Simulation summary

The (10-10) surface of Y3Rh2PdIn3 (space group P-62m) (19.4 Å film) was studied in SCAN+rVV10, where its work function equals 3.44 eV. a (10-11)-oriented Ta6Ru7 surface (space group #166) (8.7 Å film) was studied in GGA-PBEsol, where its work function equals 4.23 eV. Within rev-vdW-DF2, a (100)-oriented HfVGe surface (space group #129) (7.3 Å film) is found to have a work function of 4.28 eV. Within r2SCAN+SOC, a (110)-oriented Sc4TiIr5 surface (space group #123) (8.7 Å film) is found to have a work function of 4.24 eV. a (110)-oriented B2 neptunium monotelluride surface (15.7 Å film) was studied in MVS, where its work function equals 2.86 eV. a (11-20)-oriented BaCu surface (space group #166) (6.6 Å film) was studied in HSE, where its work function equals 2.48 eV. In experiments on BaCu (P63/mmc), the work function is 2.5 eV. A (100) film of La2ScGe2 (about 8 Å thick (on the ordered crystal's own axes)) was studied in GGA-PBEsol, where its work function equals 2.63 eV. Within DFT-LDA, a (100)-oriented Mg4Zr5 surface (space group #139) (18.8 Å film) is found to have a work function of 3.52 eV.